Within CAM-B3LYP, xenotime YPO4 in I41/amd (on the r2SCAN structure) is found to have a computed energy band gap of 11.20 eV. In experiments on YPO4 (I41/amd), the optical gap is 8.55 eV (powder, 7 K, exciton peak in VUV luminescence excitation spectrum). KAsSe2 in Cc (based on the r²SCAN-rVV10 crystal structure) was studied in HISS, where its computed energy band gap equals 2.57 eV.